Within r2SCAN+SOC, the (010) surface of LaRuSi2 (P21/m) (8.2 Å film) (remark: doubtful: it includes the strain energy of another functional's geometry) is found to have a surface energy σ of 1.47 J/m^2.
The Se_O defect (next to 3 V) in CaV₂O₅ (P2₁/m) (1-in-20 replacement) was studied in LDA, where its theoretical gap between the highest occupied and lowest unoccupied levels equals 0.237 eV.
Ta₄N₅ (I4/m) was studied in r2SCAN, where its a-axis length equals 6.872 Å, its c lattice constant equals 4.274 Å, its calculated density equals 13.06 g/cm³, its mean nearest-neighbour (NN) spacing equals 2.107 Å and its average distance d_avg from Ta to the 6 nearest atoms equals 2.160 Å. Experimentally, it has a = 6.835, c = 4.272 Å.
Within r2SCAN, the (112̄0) surface plane of LaAuCu₂ (R3m) (8.6 Å thick film) is found to have a mean nearest-neighbour (NN) spacing of 2.641 Å, a film thickness (nucleus to nucleus) of 6.469 Å and a minimum interatomic distance of 2.441 Å.
The Bᵢ× defect in Mn₂CoPtNi₈ (P2/m) (simulation box of 24 atoms) was studied in PBEsol, where its maximum displacement of a host atom from its unrelaxed position equals 0.201 Å.
Within PBEsol, the Zr_Ti defect (7-fold site) in Ti₅Se₄ (I4/m) (1-in-15 replacement) is found to have a substitution energy of 0.05 eV.
Within WC, Mg substituting for Bi in SrBi2O6 (P-31m) (1 in 6) (remark: doubtful: it includes the strain energy of another functional's geometry) is found to have a substitution energy of 1.32 eV.
Within rev-vdW-DF2, the Sn_Al defect (site 2 of 5) in Ti₂NbAl₉ (C2/m) (1-in-27 replacement) (remark: doubtful: it includes the strain energy of another functional's geometry) is found to have a substitution energy of 0.76 eV.
Within vdW-DF3-opt2, the (001) surface plane of rhodium diantimonide (P2₁/c) (6.0 Å thick film) (remark: doubtful: it includes the strain energy of another functional's geometry) is found to have a surface energy σ of 0.83 J/m^2.
Y2PtIn (P4/mmm) was studied in HISS, where its near-Fermi-level density of states (DOS, window half-width ≈ 0.2 eV) equals 0.398 states/eV per atom and its average band velocity magnitude at E_F equals 7.029 10⁵ m/s.
A (110) film of Sc2NiGa (about 9 Å thick (on the ordered crystal's own axes), with Cu for the outermost Ni) was studied in PBEsol, where its mean nearest-neighbour (NN) spacing equals 2.631 Å, its distance between the outermost atomic planes equals 6.915 Å and its nearest-neighbour separation between a substitutional atom and the host film equals 2.593 Å.
The (100) surface plane of CaLa₂Pd₂ (P4/mbm) (11.9 Å thick film) was studied in HISS, where its near-Fermi-level density of states (DOS, window half-width ≈ 0.2 eV) equals 0.798 states/eV per atom.
Within r2SCAN, Ge substituting for Au in purple plague (AuAl2) (Fm-3m) (1 in 8) is found to have a near-Fermi-level density of states (DOS, window half-width ≈ 0.4 eV) of 0.227 states/eV per atom.
The (112̄0) surface plane of Ti₄GaC₂S (P6̄m2) (4.7 Å thick film) was studied in PET-OMAD-S (machine-learned potential), where its surface energy σ equals 2.50 J/m^2.
Ge₄C (P1̄) was studied in PBEsol, where its near-Fermi-level density of states (DOS, window half-width ≈ 0.4 eV) equals 0.086 states/eV per atom.
W₂B₃ (Imm2) was studied in PBEsol, where its E_form equals -0.35 eV/atom.